Calculated properties

SnO2 (Pnma) / HSE06 / calculated electronic band gap: 3.37 eV; vs measured: SnO2 (phase not stated): band gap 3.6 eV (bulk, approximate)
Ag2GaAlTe4 (I-4) / HSE06 / calculated electronic band gap: 1.59 eV
spinel AgIn5S8 / HSE06 / calculated electronic band gap: 1.00 eV; vs measured: AgIn5S8 (Fd-3m): band gap 1.8 eV (300 K)
Na3PO4 (P-43n) / HSE06 / calculated electronic band gap: 5.68 eV
TlIn3Te3 (Pnnm) / HSE06 / calculated electronic band gap: 0.81 eV
La8Mg2P3S6 (P-3m1) / r2SCAN+rVV10 / calculated electronic band gap: 0.00 eV
Ba4In2Se5 (R-3m) / HSE06 / calculated electronic band gap: 1.58 eV
Sr2AlSbO6 (Fm-3m) / HSE06 / calculated electronic band gap: 4.24 eV
Ca2AuP (R-3m) / HSE06 / calculated electronic band gap: 0.81 eV
Co4Cr2O9 (P-3c1) / HSE06 / calculated electronic band gap: 3.61 eV
DyFe2Co9 (P4/mbm) / r2SCAN (remark: 4f levels left out) / calculated electronic band gap: 0.00 eV
KTi2SbO6 (Pma2) / HSE06 / calculated electronic band gap: 3.60 eV
BeP2N4 (R-3) / HSE06 / calculated electronic band gap: 5.59 eV
1T-HfSe2 (P-3m1) / HSE06 / calculated electronic band gap: 1.16 eV; vs measured: band gap 1.1 eV
OsSi2 (Cmce) / HSE06 / calculated electronic band gap: 1.43 eV; vs measured: band gap 1.4 eV (β-FeSi2 type, orthorhombic, 300 K, indirect)
Pt8Ir2Te3Se17 (Pm) / HSE06 / calculated electronic band gap: 0.40 eV